Computed values

Within HSE06, indium gallium aluminum sulfide (InGaAl2S6) (space group Cm, No. 8) is found to have a calculated electronic band gap of 2.1 eV. tantalum niobium vanadium nitride (Ta3Nb2VN6) (space group Pm, No. 6) was studied in PET-OMat-S (machine-learned potential) (remark: without LO-TO splitting), where its maximum zone-center phonon frequency (no LO-TO splitting) equals 647 1/cm. Within r2SCAN, the Ir-Cu-Al compound IrCu6Al (space group R-3m, No. 166) (-3% biaxial strain in the (0001) plane) is found to have a calculated electronic band gap of 0.0 eV. B3N2P (space group Imm2, No. 44) was studied in GW (G0W0 from PBE), where its calculated min. direct gap equals 1.766 eV. Within SCAN, CdSnSTe (space group R3m, No. 160) is found to have a calculated electronic band gap of 0.0 eV. Within GFN1-xTB (tight binding), Sn2GeSi5 (space group R3m) is found to have a mean atomic volume of 25 Å^3/atom. Within rVV10, PbSiSb2 (space group R3m) (at 2 GPa) is found to have an electronic density of states near the Fermi level (within about 0.2 eV) of 0.383 states/eV per atom. Within RPBE, the Ti-Al compound TiAl (space group P4/nmm, No. 129) (+1% uniaxial strain along [110]) (remark: doubtful) is found to have an E_strained − E_unstrained of 0.503 meV atom⁻¹. Within r2SCAN, indium aluminum nitride (InAlN2) (space group Cm, No. 8) is found to have a distance from indium to the closest atom in its first coordination shell of 2.102 Å and a maximum distance from In to its first-shell neighbors of 2.188 Å. Within PBE+D3(BJ), rock-salt SrSe (-1.2% uniaxial strain along [001]) is found to have a mh* (harmonic average over directions) of 0.417 m_0, an E_strained − E_unstrained of 1.498 meV atom⁻¹ and a σ (uniaxial, tension positive) of -1.370 GPa. rock-salt CrN (space group Fm-3m) was studied in PBE (remark: not the ground state; doubtful; without LO-TO splitting), where its maximum zone-center phonon frequency (no LO-TO splitting) equals 214 1/cm. In the lab, CrN (Fm-3m) shows a highest zone-centre phonon of 403 cm⁻¹ (film, 300 K, far-infrared ellipsometry). HfSiO4 (space group C2, No. 5) was studied in PBE (remark: doubtful), where its mh* (harmonic average over directions) equals 2.183 m_0.